Computed values

SnSSe, neutral V_Sn (next to 4 S and 2 Se) in a sheet, vs. pure elements, 24 atoms/cell by DFT (LDA) → E_form 3.9 eV
copper metagermanate, neutral V_Ge in a sheet, calculated in a cell of 30 atoms by DFT (r2SCAN) (remark: not the ground state) → thickness d from the bottommost to the topmost atom 6.265 Å, average outward displacement of the defect's nearest neighbors 0.129 Å, maximum change in position of a host atom 3.205 Å
ordered Cd0.25Zn0.75S0.25Te0.75 (#6), Au_Cd, 1/4 substitution by DFT (r2SCAN) → lattice parameter a 7.009 Å, lattice constant b 4.242 Å, c-axis lattice parameter 7.369 Å, doped-site bond distance d_avg, averaged over the 4 nearest neighbours 2.643 Å, relative variation of the volume per atom -1.084 %
ScPd5Ag2 (I4/mmm) by r2SCAN+D3(BJ) → E_f -0.5 eV/atom
Sc2Co3Ga (10-10) surface (#194), d_slab = 12.9 Å by r2SCAN+rVV10 → mean density of states in a window of roughly ±0.2 eV centred on EF 0.626 states/eV per atom, spin polarisation in the vicinity of the Fermi level -22.52 %, max. atomic spin moment ms 1.861 μ_B
VPd12Ag3 (#123), neutral Vac_Ag (site 2 of 2), calculated in a cell of 32 atoms by WC → mean density of states in a window of roughly ±0.4 eV centred on EF 1.046 states/eV per atom
Fe2Pd5 (C2/c), (001) surface, 3.5 Å film by DFT (r2SCAN) (remark: doubtful: it includes the strain energy of another functional's geometry) → surface energy σ 1.8 J/m²
Ca3CrN3 (Cmcm), (001) surface, 12.5 Å film by DFT (LDA) → mean density of states in a window of roughly ±0.2 eV centred on EF 0.351 states/eV per atom, spin polarisation in the vicinity of the Fermi level 31.98 %, max. atomic spin moment ms 0.750 μ_B
ordered Y2Si1.5Ge0.5O7 (#4) by DFT-PBEsol → theoretical Eg 4.5 eV
Cd2HgSe2Te (P3m1), (11-20) surface, 8.8 Å film by DFT (r2SCAN) → ⟨dNN⟩ 2.644 Å, distance between the top and bottom atomic planes of the slab 7.663 Å, closest atom–atom distance 2.597 Å
HfCoNiIn (#216) by HSE12s → net spin moment 0.5 μB/atom
K2MnCl4Br2 (101) surface (#139), d_slab = 22.6 Å by PBEsol+DMFT → maximum PM-phase persistent d-shell moment 3.302 μ_B, largest instantaneous d-shell magnetic moment 3.510 μ_B
La2YSc (11-20) surface (#160), d_slab = 5.3 Å by BLYP → mean density of states in a window of roughly ±0.2 eV centred on EF 2.042 states/eV per atom
ordered HgS0.4Se0.4Te0.2 (#119) by PET-MAD-S 1.6 (machine-learned potential) (remark: without LO-TO splitting) → ω_max(Γ) 236 cm-1
NaAsS2 (#15) by PBEsol+D3(BJ) → theoretical Eg 1.3 eV; vs observed: NaAsS2 (P21/c): band gap 2.23 eV
Na2WO4 (I41/amd), Nb substituting for W, 1 in 4 by DFT-PBEsol → net μ_spin per cell 1 μ_B, max. atomic spin moment ms 0.180 μ_B